DFT results

PET-MAD-S 1.6+D3(BJ) (machine-learned potential) predicts that K1 Li1 S2 Sn1 (space group C2/m) has a mean atomic volume of 26 Å³ per atom.
HSE06 predicts that Sc3AlO (space group Pm-3m) has a mean atomic volume of 17 Å³ per atom.
r2SCAN gives ordered Ge$_{0.2}$Si$_{0.8}$ (space group R$\bar{3}$m) a mean atomic volume of 21 Å³ per atom.
PBEsol predicts that PdNiP (space group P-62m) has a mean atomic volume of 12 Å³ per atom.
HSE06 gives Ca1 Cu4 P2 (space group R$\bar{3}$m) a mean atomic volume of 15 Å³ per atom.
PBEsol predicts that Cu2SiTe3 (space group Cm) has a mean atomic volume of 25 Å³ per atom.
PBEsol gives Mn1 Ti3 (space group Immm) (P = 3 GPa) a mean atomic volume of 14 Å³ per atom.
r2SCAN gives Cd2 S3 Te2 Zn3 (space group R3m) a mean atomic volume of 25 Å³ per atom.
PBEsol+D3 gives SrBi2SnO6 (space group R3) (at 4 GPa) a mean atomic volume of 15 Å³ per atom.
vdW-DF2 predicts that ordered Mg$_{0.75}$Zn$_{0.25}$O (space group Pmmm) (under biaxial strain of +2.4% in the (001) plane) has a mean atomic volume of 11 Å³ per atom.
PBEsol gives Li2MgSnTe4 (space group P2/m) a mean atomic volume of 26 Å³ per atom.
PBEsol gives WRuAl (space group I4mm) a mean atomic volume of 14 Å³ per atom.
HSE06 predicts that Hf1 O9 Pb3 Ti2 (space group P4mm) has a mean atomic volume of 14 Å³ per atom.
PBEsol predicts that As1 Ga1 (space group P4$_{2}$/mnm) has a mean atomic volume of 24 Å³ per atom. In the lab, As1 Ga1 (F-43m) shows a volume of 22.59 Å³/atom (diffraction).
HSE12s gives As3 Ga5 P1 Sb1 (space group R3m) a mean atomic volume of 23 Å³ per atom.
HISS gives cubic Laves phase NbCr$_{2}$ (under biaxial strain of +1% in the (001) plane) a mean atomic volume of 13 Å³ per atom. Measurements on unstrained NbCr2 (Fd-3m) find a volume of 14.13 Å³/atom (diffraction).
PET-OMat-S (machine-learned potential) predicts that Cd1 O1 (space group Fm$\bar{3}$m) has a mean atomic volume of 14 Å³ per atom. When it is measured, the volume is 12.94 Å³/atom (diffraction).
HSE06+D3(BJ) predicts that 1T-HfSe$_{2}$ (space group P$\bar{3}$m1) (P = 6 GPa) has a mean atomic volume of 21 Å³ per atom.
MS1 gives Cs2CdS2 (space group Ibam) (+1.6% biaxial strain in the (010) plane) a mean atomic volume of 37 Å³ per atom.
rVV10 predicts that Cd2 Sn1 Te6 Zn3 (space group P3m1) has a mean atomic volume of 35 Å³ per atom.
WC predicts that Nb1 O10 Sb2 Ta1 (space group Amm2) has a mean atomic volume of 17 Å³ per atom.
r²SCAN+D3(BJ) gives Se1 Te1 W1 (space group C2/m) (under biaxial strain of -3% in the (100) plane) a mean atomic volume of 23 Å³ per atom.
PBEsol gives wurtzite AlSb (under biaxial strain of +0.75% in the (0001) plane) a mean atomic volume of 29 Å³ per atom. When unstrained AlSb (F-43m) is measured, the volume is 28.86 Å³/atom (diffraction).
PET-OMat-S (machine-learned potential) predicts that Al1 Mn2 Si1 (space group I4mm) has a mean atomic volume of 13 Å³ per atom.
PET-OMAD-S (machine-learned potential) gives Ag2 Ba1 S2 (space group I4$_{1}$/amd) a mean atomic volume of 26 Å³ per atom. Measurements on Ag2 Ba1 S2 (P-3m1) find a volume of 23.97 Å³/atom (diffraction).
PBEsol gives Mg1 O6 Sb2 (space group C2/m) a mean atomic volume of 12 Å³ per atom. When Mg1 O6 Sb2 (P42/mnm) is measured, the volume is 10.97 Å³/atom (diffraction).
PET-OMAD-S (machine-learned potential) gives A15 V3Ir (space group Pm-3n) (+2.4% biaxial strain in the (111) plane) a mean atomic volume of 14 Å³ per atom. When unstrained V3Ir (Pm-3n) is measured, the volume is 13.70 Å³/atom (diffraction).
LDA gives Pt3Al (space group P-6m2) a mean atomic volume of 15 Å³ per atom.
r2SCAN predicts that Mo2 N1 (space group P$\bar{3}$1m) has a mean atomic volume of 12 Å³ per atom. When Mo2 N1 (I41/amd) is measured, the volume is 11.76 Å³/atom (diffraction).
PET-OMAD-S (machine-learned potential) predicts that Mg2 Sc1 Sn1 (space group P4/mmm) (P = 6 GPa) has a mean atomic volume of 19 Å³ per atom.
r2SCAN gives Ag1 Cu1 (space group P6$_{3}$/mmc) a mean atomic volume of 16 Å³ per atom.
r²SCAN+D3(BJ) predicts that Ca1 Mg1 Ra2 Se4 (space group P2/m) has a mean atomic volume of 30 Å³ per atom.